At the GAM level, ZrRuSi in #62 shows a density of states within about 0.4 eV of the Fermi level of 0.667 states/eV per atom.
At the DFT-LDA level, TaTi2SiC4 in #156 (-4.5% biaxial strain in the (10-10) plane) shows a density of states within about 0.2 eV of the Fermi level of 0.273 states/eV per atom.
At the DFT (PBEsol) level, Ni3Pt4Cu in P4/mmm (at 2.5 GPa) shows a change in volume of -0.993 %.
According to HSE12, Na4K2I5Cl in #12 has a computed smallest direct gap of 4.816 eV.
According to HSE06 hybrid DFT, CsRbMgI4 in #107 has a lattice constant a of 5.874 Å, a lattice constant c of 18.60 Å, a density of 3.882 g/cm³ and a mean distance to the nearest neighbour of 3.169 Å.
At the r2SCAN+D3(BJ) level, BiTeF in #186 shows an elastic constant C13 of 20.24 GPa, an elastic constant C33 of 36.75 GPa, an elastic constant C44 of 3.20 GPa and a Poisson's ratio (Hill average) of 0.361.
At the r2SCAN+D3(BJ) level, ordered Na0.5Li0.5TaO3 in #146 (R3 order with 50% unlike pairs) shows an energy of formation of -2.77 eV/atom.
According to LAK, a sheet of ScSbSe3 (+1.6% biaxial strain in its plane) has a mean electron mass of 0.43 m_e.
According to DFT (PBEsol), bcc V (-2% biaxial strain in the (111) plane) has a density of states within about 0.2 eV of the Fermi level of 1.738 states/eV per atom, a mean Fermi velocity of 3.997 10⁵ m/s, an energy relative to the unstrained cell of 3.576 meV/atom and a mean in-plane stress, positive in tension of -2.966 GPa.
When C14H10N4O4 (P-1) is measured, the volume is 10.53 Å³/atom (298 K, diffraction). According to r2SCAN+D3(BJ), C14H10N4O4 in #2 has a volume of 10.1 Å³/atom.
According to DFT (PBEsol), MgCdCoAs2O8 in P1 (-0.8% biaxial strain in the (001) plane) has a volume of 12.6 Å³/atom.
According to HSEsol, MgAuSb in #216 (-1% biaxial strain in the (001) plane) has a volume of 21.8 Å³/atom.
At the PBEsol+DMFT level, Pt5NiSnSi2 in #119 (on the lattice of Pt5NiGeSi2) shows a largest lasting moment of a d shell in the paramagnet of 0.048 μB, a largest instantaneous moment of a d shell of 0.960 μB and a mass enhancement of the quasiparticles of 1.064.
At the LDA (VWN) level, TiTe2 in #205 (remark: doubtful: it includes the strain energy of another functional's geometry) shows an energy relative to the octahedral (1T) structure of 336.6 meV/atom.
In the lab, ZnSe (zincblende) shows an electron mass of 0.17 m_e (density-of-states). According to r2SCAN meta-GGA, ZnSe in #160 has a mean electron mass of 0.13 m_e.
According to WC, CaLaCd in #107 has a density of states within about 0.2 eV of the Fermi level of 0.941 states/eV per atom and a mean Fermi velocity of 3.023 10⁵ m/s.